Calculated properties

RuCo2Cu (C2/m), +2.4% uniaxial strain parallel to [010] | PBEsol (remark: not the ground state) | D(E) averaged from about 0.2 eV below to about 0.2 eV above EF: 1.489 states/eV per atom | Fermi-surface average of vF: 2.108 10⁵ m/s | DOS spin polarization near EF: -9.75 % | largest atomic spin magnetic moment: 1.125 Bohr magnetons | E_strain: 4.444 meV per atom | uniaxial tensile stress (negative in compression): 5.143 GPa
InI, sheet, +0.5% uniaxial strain in its plane, at right angles to a shortest lattice vector | PET-OMAD-S (machine-learned potential) | E_strain: 0.025 meV per atom | uniaxial membrane stress (negative in compression): 0.027 N/m
Ca2FeSnO6 (P4/mmm) | PBEsol | magnetic moment: 0.34 μB/atom
HfVS4, 2D slab, at the lattice parameters of HfVSe4 | PBE | D(E) averaged from about 0.2 eV below to about 0.2 eV above EF: 0.877 states/eV per atom | largest atomic spin magnetic moment: 0.004 Bohr magnetons | DOS spin polarization near EF: 98.55 %
chromium mononitride (CrN) (I4/mmm), -1.6% uniaxial strain parallel to [110] | PBE | average strain perpendicular to the loading direction: 0.262 %
L12 Ag3In | PBE+SOC | atomic volume: 19.0 Å³ per atom [lab value: volume = 17.79 Å³/atom (diffraction)]
Sc5In2N7 (I4/mmm), -2.25% equibiaxial strain in (001), other strain components zero | PET-OMat-S (machine-learned potential) | E_strain: 18.31 meV per atom | mean biaxial stress (tension positive): -11.65 GPa
TaWCo4 (F-43m), spins alternating (001) planes | PW91 | D(E) averaged from about 0.2 eV below to about 0.2 eV above EF: 1.723 states/eV per atom | largest atomic spin magnetic moment: 0.002 Bohr magnetons
Ge9Si (I-4m2), sheared by +1.2% between the [001] and [100] axes | PET-MAD-S 1.6 (machine-learned potential) | lowest optical phonon frequency at Γ (imaginary shown as negative): 59.13 1/cm
BFN (Ba2FeNbO6) (P4/mmm) | CHGNet 0.3.0 (machine-learned potential) (remark: not the ground state) | atomic volume: 14.0 Å³ per atom
GeSi3O8 (C2), (001) plane strained biaxially by +0.8% | WC | CBM effective mass: 0.66 m0
La2FeNiGa4 (Amm2), (001) plane strained biaxially by +2.4% | PBE | unit cell dimension a: 4.381 Å | cell parameter along the b axis: 4.383 Å | cell parameter along the c axis: 17.49 Å | density: 6.638 g/cm³ | mean distance to the closest neighbouring atom: 2.666 Å | min. Ga–1NN distance: 2.413 Å
cubic cesium tin tribromide | GW (G0W0@PBE) | calculated smallest valence-to-conduction band gap at the same k-point: 0.962 eV
Fe5Co4Ni (R-3m), (0001) plane strained biaxially by +1.5% | PBEsol | magnetic moment: 2.12 μB/atom [lab value: unstrained Fe5Co4Ni (alloy, Im-3m): saturation moment per atom = 2.126 μB (300 K, VSM saturation at room temperature)]
MnFeO2 (I4_1/amd) | PBE | atomic volume: 10.5 Å³ per atom
Hf2WSiO8 (I-4m2) | PBE (remark: doubtful: a missing or small moment may come from starting with too little spin, or none) | D(E) averaged from about 0.4 eV below to about 0.4 eV above EF: 0.454 states/eV per atom
TaNbO5 (Pm), at 1.5 GPa | PBE | atomic volume: 14.0 Å³ per atom
Ir2Ag2AlAs (P4mm) | SCAN | D(E) averaged from about 0.2 eV below to about 0.2 eV above EF: 0.185 states/eV per atom
NbW2Mo3 (Cmm2), +1.5% biaxial strain in the (010) plane | PET-MAD-S 1.6 (machine-learned potential) | atomic volume: 16.5 Å³ per atom
MgCdSiGeO6 (R3), (0001) plane strained biaxially by +0.75% | MACE-MPA-0 (machine-learned potential) | atomic volume: 10.5 Å³ per atom
AlB2N3 (P6_3/mmc) | PBEsol+D3(BJ) | calculated smallest valence-to-conduction band gap at the same k-point: 2.341 eV
molybdenum diphosphide (MoP2) (C2/m), (001) plane strained biaxially by +3% | PBE | unit cell dimension a: 8.773 Å | cell parameter along the b axis: 3.262 Å | cell parameter along the c axis: 7.436 Å | density: 5.694 g/cm³ | mean distance to the closest neighbouring atom: 2.435 Å | min. P–1NN distance: 2.257 Å [lab value: MoP2 (C2/m): c = 7.472 Å (X-ray diffraction, on the paper's own axes)]
M'-lutetium orthotantalate | LAK | calculated band-gap energy: 4.79 eV
Cd2SeTe (P3m1) | PET-MAD-S 1.6 (machine-learned potential) | atomic volume: 32.0 Å³ per atom